{"formula": "ordered Ga0.5Al0.5N", "sg": "Pmc2_1, #26", "xc": "DFT (PBEsol)", "longest Ga–neighbour distance in the first coordination sphere [Å]": 1.960}
{"formula": "ordered In0.5AlGa0.5S3", "sg": "R3, #146", "case": "(11-20) in-plane biaxial strain of +3.6%", "xc": "HSE06@PBE", "calculated energy band gap [eV]": 2.33}
{"formula": "W2O3Se3", "sg": "Cmm2, #35", "case": "in the W2O3S3 lattice", "xc": "DFT (PBE)", "electronic DOS in a window of about ±0.2 eV centered on the Fermi energy [states/eV per atom]": 0.050}
{"formula": "Lu2O3", "sg": "P-3m1", "xc": "PBE0@PBE", "calculated Eg^dir [eV]": 7.060, "lab value": "Lu2O3 (Ia-3): band gap = 5.5 eV"}
{"formula": "ordered In0.5Al0.5", "sg": "R-3m, #166", "xc": "DFT (PBE)", "electronic DOS in a window of about ±0.2 eV centered on the Fermi energy [states/eV per atom]": 0.453}
{"formula": "Ge2BiSbTe5", "sg": "R3m, #160", "case": "(0001) in-plane biaxial strain of -0.5%", "xc": "rev-vdW-DF2", "lattice parameter along the a axis [Å]": 4.239, "density [g/cm³]": 6.625, "mean nearest-neighbour distance [Å]": 2.968, "minimum first-shell distance around Ge [Å]": 2.832, "longest Ge–neighbour distance in the first coordination sphere [Å]": 2.841, "ε⊥ (normal to the (0001) plane) [%]": 0.347}
{"formula": "Pb3HfTi2O9", "sg": "P4/mmm, #123", "xc": "WC", "calculated Eg^dir [eV]": 1.617}
{"formula": "ordered Hg0.75Zn0.25S0.5Se0.5", "sg": "I4/mmm, #139", "xc": "DFT (PBE)", "density [g/cm³]": 8.345, "mean nearest-neighbour distance [Å]": 2.671, "lattice parameter along the a axis [Å]": 5.587, "c-axis lattice parameter [Å]": 11.34, "average distance from the Hg site to its 6 nearest neighbors [Å]": 2.862}
{"formula": "ordered Ge0.375Si0.625", "sg": "Cm, #8", "case": "+1.5% [100] uniaxial strain", "xc": "DFT (PBEsol)", "E_strained − E_unstrained [meV per atom]": 2.327, "σ_uniaxial (tensile > 0) [GPa]": 2.362}
{"formula": "TaRuN", "sg": "P4/nmm", "xc": "AM05", "electronic DOS in a window of about ±0.2 eV centered on the Fermi energy [states/eV per atom]": 0.720}
{"formula": "Co2Pd3Si10", "sg": "I4/mmm", "case": "-0.8% biaxial strain in the (001) plane", "xc": "vdW-DF", "electronic DOS in a window of about ±0.4 eV centered on the Fermi energy [states/eV per atom]": 0.343, "E_strained − E_unstrained [meV per atom]": 0.345, "mean biaxial stress (tension positive) [GPa]": -0.598}
{"formula": "β-molybdenum ditelluride", "case": "(001) in-plane biaxial strain of +3%", "xc": "PBE+D3(BJ)", "lattice parameter along the a axis [Å]": 6.527, "b [Å]": 3.573, "c-axis lattice parameter [Å]": 12.92, "density [g/cm³]": 7.759, "mean nearest-neighbour distance [Å]": 2.735, "minimum first-shell distance around Mo [Å]": 2.698, "lab value": "MoTe2 (1T' monoclinic, P21/m): a = 6.339, b = 3.466, c = 13.844 Å (X-ray diffraction, on the paper's own axes); unstrained MoTe2 (β, monoclinic, P21/m): density = 7.67 g/cm³"}
{"formula": "Cd3ZnS4", "sg": "P-43m", "case": "-0.5% biaxial strain in the (001) plane", "xc": "DFT (PBEsol)", "remark": "doubtful", "static dielectric constant ε0": 9.7}
{"formula": "BiSb5Se9", "case": "sheet, +2.4% uniaxial strain in its plane, at right angles to a shortest lattice vector, other dimensions held", "xc": "HSE06@PBE", "calculated energy band gap [eV]": 0.87}
{"formula": "w-boron nitride", "sg": "P6_3mc, #186", "case": "+1% [0001] uniaxial strain", "xc": "DFT (PBE)", "E_strained − E_unstrained [meV per atom]": 1.819, "σ_uniaxial (tensile > 0) [GPa]": 9.622}
{"formula": "KLiTe", "sg": "P4/nmm, #129", "case": "(001) in-plane biaxial strain of -2%", "xc": "DFT (PBE)", "average volume per atom [Å³/atom]": 29.7, "lab value": "unstrained KLiTe (P4/nmm): volume = 30.12 Å³/atom (diffraction)"}
{"formula": "hafnium germanate (HfGeO4)", "sg": "C2/m, #12", "xc": "HSEsol", "calculated energy band gap [eV]": 5.22}
{"formula": "YSc2InN4", "sg": "Pmmm, #47", "xc": "vdW-DF", "remark": "doubtful: it includes the strain energy of another functional's geometry", "heat of formation [eV per atom]": -1.47}
{"formula": "dinickel germanide (Ni2Ge)", "sg": "P6_3/mmc, #194", "xc": "DFT (PBEsol)", "average volume per atom [Å³/atom]": 11.4}
{"formula": "AuBi2", "sg": "Fm-3m, #225", "case": "in the AuIn2 lattice", "xc": "DFT (PBE)", "elastic modulus C44 [GPa]": 2.58, "ν_VRH": 0.474, "longitudinal wave speed cL in a polycrystal [km/s]": 3.318, "transverse acoustic velocity vT in polycrystalline form [km/s]": 0.739, "ΘD (elastic) [K]": 86.00}
{"formula": "GeSiO4", "sg": "Cmmm", "case": "+1% biaxial strain in the (100) plane", "xc": "DFT (PBE)", "calculated Eg^dir [eV]": 2.425}
{"formula": "Al3AsBi2", "sg": "P3m1", "xc": "DFT-LDA", "VRH shear modulus G [GPa]": 29.42, "polycrystalline Young's modulus (Hill) [GPa]": 74.54, "elastic modulus C11 [GPa]": 96.49, "elastic modulus C12 [GPa]": 35.19, "elastic modulus C13 [GPa]": 27.27, "elastic modulus C33 [GPa]": 107.3}
{"formula": "SnZnO2", "case": "sheet", "xc": "PBEsol+D3(BJ)", "remark": "doubtful", "ionization potential [eV]": 6.35}
{"formula": "hexagonal close-packed zirconium", "xc": "DFT-LDA", "remark": "without LO-TO splitting", "highest Γ-point phonon frequency [cm⁻¹]": 170}
{"formula": "Au4PF", "sg": "P-43m, #215", "xc": "PET-MAD-S 1.6 (machine-learned potential)", "remark": "doubtful: the cell is unstable against strain in DFT", "elastic modulus C11 [GPa]": 61.62, "elastic modulus C12 [GPa]": 66.77, "elastic modulus C44 [GPa]": -10.44}
{"formula": "alpha-chromium(III) oxide", "xc": "PET-OMat-S (machine-learned potential)", "average volume per atom [Å³/atom]": 10.3, "lab value": "volume = 9.64 Å³/atom (diffraction)"}
{"formula": "Sc4InN5", "sg": "R-3m", "case": "+0.8% biaxial strain in the (0001) plane", "xc": "DFT (PBE)", "E_strained − E_unstrained [meV per atom]": 1.947, "mean biaxial stress (tension positive) [GPa]": 3.478}
{"formula": "β-platinum diiodide", "xc": "PBE0@PBE", "calculated Eg^dir [eV]": 2.431}
{"formula": "ordered PbSe0.4Te0.6", "sg": "C2/m, #12", "case": "ε_biax = +1% in the (001) plane, all other strains zero", "xc": "DFT (PBEsol)", "mean nearest-neighbour distance [Å]": 3.107, "minimum first-shell distance around Te [Å]": 3.173, "longest Te–neighbour distance in the first coordination sphere [Å]": 3.284}
{"formula": "thallium(I) bromide (TlBr)", "case": "ultrathin sheet", "xc": "DFT (PBE)", "wavenumber of the lowest-lying optical phonon at the Brillouin zone centre (negative if imaginary) [cm⁻¹]": 22.68}
{"formula": "cubic CsO4Cl", "sg": "F-43m", "case": "+1.6% biaxial strain in the (001) plane", "xc": "PET-MAD-S 1.6 (machine-learned potential)", "wavenumber of the lowest-lying optical phonon at the Brillouin zone centre (negative if imaginary) [cm⁻¹]": 52.01}
{"formula": "TlPbCl2Br", "sg": "Pmma", "case": "at 1.5 GPa", "xc": "HSE06@PBE", "calculated energy band gap [eV]": 2.49}